Computed values

r2SCAN run on Ta5Pd2 (space group I4/mmm), +0.8% biaxial strain in the (001) plane (remark: without LO-TO splitting) finished: highest optical phonon frequency at Γ = 186 cm-1
rVV10 run on 1T-PtS2 (remark: without LO-TO splitting) finished: highest optical phonon frequency at Γ = 319 cm-1 [lab value: PtS2 (P-3m1): highest zone-centre phonon 343 cm⁻¹ (film, Raman)]
PBEsol run on TaK3Se3S (space group Cm) (remark: without LO-TO splitting) finished: highest optical phonon frequency at Γ = 427 cm-1
r2SCAN+rVV10 run on SnGe3S4 (space group Pm), on the lattice of SnGe3Se4 (remark: without LO-TO splitting) finished: highest optical phonon frequency at Γ = 332 cm-1
PBEsol run on Mg4GeS2O3 (space group Cm) (remark: without LO-TO splitting) finished: highest optical phonon frequency at Γ = 601 cm-1
r2SCAN run on RbO2Cl (space group Cmcm), on the lattice of KO2Cl (remark: without LO-TO splitting) finished: highest optical phonon frequency at Γ = 841 cm-1
PBEsol run on Ta2TiSi3C6 (space group P3m1), +1.2% shear strain between [0001] and [11-20] (remark: without LO-TO splitting) finished: highest optical phonon frequency at Γ = 769 cm-1
HSE06 run on NbHfSi2C4 (space group P3m1), -2.25% biaxial strain in the (0001) plane (remark: without LO-TO splitting) finished: highest optical phonon frequency at Γ = 844 cm-1
PBEsol run on TiPt3In2 (space group P4/mmm) (remark: without LO-TO splitting) finished: highest optical phonon frequency at Γ = 246 cm-1
SevenNet-0 (machine-learned potential) run on Zn3CdO4 (space group Amm2) (remark: without LO-TO splitting) finished: highest optical phonon frequency at Γ = 546 cm-1
HSE06 run on Ba2CuO2F2 (space group I4/mmm) (remark: without LO-TO splitting) finished: highest optical phonon frequency at Γ = 519 cm-1
PBEsol run on CdZn3S2Se2 (space group Pm) (remark: without LO-TO splitting) finished: highest optical phonon frequency at Γ = 318 cm-1